compound, space group, system, method, result, measured
CuLa5Ge3, "P6_3/mcm, no. 193", -, r2SCAN, volume per atom 28.0 Å³ per atom, -
Li4NiN2, Immm, -, r2SCAN, largest site-resolved magnetic moment 1.13 μB; saturation magnetization 0.00 T; magnetic energy difference ΔE = E_other − E_FM (lowest-energy other order) -55.9 meV per magnetic atom, -
Ti4MnN5, "I4/mmm, no. 139", "ion: Cu, by: interstitial", the learned potential PET-OMat (on structures that it relaxed and DFT didn't), lowest barrier to long-range interstitial Cu migration from a machine-learned interatomic potential 1.25 eV, -
LiI, "Pnma, no. 62", -, PBE, bulk modulus 7 GPa, LiI (Fm-3m): bulk modulus 16.8 GPa (piston volume)
Fe5Se6, "C222, no. 21", -, r2SCAN, formation energy -0.42 eV per atom, -
CuYSi, "P6_3/mmc, no. 194", -, "PBEsol, Reuss's bound at 300 K", Reuss-averaged bulk modulus at 300 K (PBEsol) 94.2 GPa, -
LuScB2O6, "P-31c, no. 163", -, PBE, formation energy -3.02 eV per atom, -
SrPt3P, P4/nmm, -, r2SCAN, calculated band gap 0.00 eV, "band gap 0 eV (a metal, no gap)"
MnIBr, "Pmn2_1, no. 31", -, r2SCAN, maximum altermagnetic spin splitting 0.25 eV; average altermagnetic spin splitting 0.061 eV; energy by which the lowest altermagnetic ordering is favored over its best non-AM competitor 15.7 meV per magnetic atom, -
clinopyroxene MnCaGe2O6, -, -, r2SCAN, formation energy -2.23 eV per atom, -
BeSO4, "Pc, no. 7", -, PBE0, calculated band gap 9.60 eV, -
Hf2YbSrO6, "Pmc2_1, no. 26", -, r2SCAN, formation energy -3.62 eV per atom, -
AlKTe2, "I-42d, no. 122", -, HSE06, calculated minimum vertical gap between the valence and conduction bands 3.04 eV; density ρ 3.62 g/cm³, -
Sc2Y2La2O9, "C2/m, no. 12", -, PBE, calculated minimum vertical gap between the valence and conduction bands 3.31 eV, -
ZnBa2Ge3, "P6/mmm, no. 191", -, r2SCAN, calculated band gap 0.00 eV, -
K2PdP2, Cmcm, -, r2SCAN, volume per atom 26.4 Å³ per atom, volume 26.05 Å³/atom (diffraction)